Simulation summary

| compound | symmetry | case | method | remark | result | expt. |
|---|---|---|---|---|---|---|
| CsVBr3 | P63/mmc | element: V | r2SCAN+U+V | - | average U value from linear response theory with r²SCAN 4.48 eV; average metal–ligand intersite Hubbard V from linear response (r2SCAN) -0.03 eV | - |
| Co6H | C2/m | - | r2SCAN | - | E_form 0.06 eV per atom | - |
| Zr2Pd2In | P4/mbm | - | r2SCAN | - | volumetric mass density 8.76 g/cm^3; ΔE vs. competing phases 9 meV/atom; cohesion energy 5.11 eV per atom; Fermi-level density of states 0.54 per eV per atom | - |
| niobium dioxide chloride | P21/m | - | r2SCAN+rVV10 | - | calculated monolayer Eg,dir − Eg 0.42 eV; IP of the freestanding monolayer 8.44 eV; ΔE_vac across an isolated layer 0.00 eV; calculated band gap increase from bulk to freestanding monolayer 0.07 eV; net magnetic moment per unit area of a freestanding monolayer 0 μB per nm² | - |
| Y2Ir2In | P4/mbm | - | PBE | - | cell volume per atom 21.8 Å³/atom | - |
| Ba2TiReO6 | P4/mmm | - | r2SCAN+U | - | cell volume per atom 12.9 Å³/atom | - |
| TaV6Ir | Pm-3 | - | r2SCAN | - | cell volume per atom 14.1 Å³/atom | - |
| Dy3PbC | Pm-3m | - | r2SCAN+rVV10 | 4f moments left out | magnetization M 0.00 μB per atom | - |
| Ti2Rh4GaSb | P4/mmm | pair: Ga Sb | PET-MAD, in a cluster expansion on structures that the potential relaxed and DFT didn't | - | disordering temperature from a cluster expansion fitted to a machine-learning potential 410 K; complete disordering temperature (MLIP-based cluster expansion) 460 K; fraction of antisite defects at 1000 K (ML potential cluster expansion) 50 %; ordering energy from an MLIP-based cluster expansion 10 meV/atom | - |
| ScMg3 | Pm-3m | - | LDA | - | magnetization M 0.00 μB per atom | - |
| gamma-Fe2SiO4 | Fd-3m | - | r2SCAN+U | - | largest local moment 3.50 μ_B; volume magnetization μ0M 0.00 T; magnetic energy difference ΔE = E_other − EFM (lowest-energy other order) -6 meV per magnetic atom | Fe2SiO4 (Pnma): ordered moment = 4.4 μB (single crystal, for Fe, single-crystal neutron diffraction) |
| Li2CoO3 | Fddd | - | HSE06 | - | largest local moment 0.92 μ_B; volume magnetization μ0M 0.12 T; magnetic energy difference ΔE = E_other − EFM (lowest-energy other order) -3 meV per magnetic atom | - |
| Sr2GeSe4 | Ama2 | start: r²SCAN | GW (G₀W₀@r2SCAN) | - | calculated Eg 3.32 eV | band gap = 2.0 eV (optical) |
| Rb2VOF4 | P4mm | - | r2SCAN | - | cell volume per atom 18.7 Å³/atom | - |
| Lu10Mn12CuC18 | R3m | - | r2SCAN | - | volumetric mass density 8.91 g/cm^3; ΔE vs. competing phases 98 meV/atom; cohesion energy 5.69 eV per atom; Fermi-level density of states 0.09 per eV per atom | - |
| VSbO4 | I41md | - | r2SCAN+U | - | volumetric mass density 5.94 g/cm^3; ΔE vs. competing phases -20 meV/atom | VSbO4 (P42/mnm): density = 5980 kg/m³, or 5.98 g/cm³ |
| FeB-type titanium monosilicide | Pnma | - | r2SCAN | - | E_form -0.80 eV per atom | formation enthalpy = -39.2 kcal/mol (298 K) |
| magnesium telluride | P42/mnm | - | r2SCAN | - | magnetization M 0.00 μB per atom | - |
| CoCuBe4 | F-43m | - | r2SCAN | - | B0 148 GPa | - |
| CuAl2PN4 | I-4 | - | r2SCANh | - | calculated smallest direct gap 3.88 eV; volumetric mass density 4.30 g/cm^3; ΔE vs. competing phases 14 meV/atom | - |
| LaLu2Pt2 | Pnma | - | PBEsol | - | magnetization M 0.00 μB per atom | - |
| EuMo2Si2C | P4/mmm | - | r2SCAN | - | volumetric mass density 7.11 g/cm^3; ΔE vs. competing phases 7 meV/atom; cohesion energy 5.48 eV per atom; Fermi-level density of states 0.50 per eV per atom | - |
| W2Os5B4 | R-3m | - | PBE | - | magnetization M 0.00 μB per atom | - |
| sodium thioantimonate | I-42m | - | r2SCAN | - | cell volume per atom 28.6 Å³/atom | Na3SbS4 (P-421c): volume = 23.39 Å³/atom (diffraction) |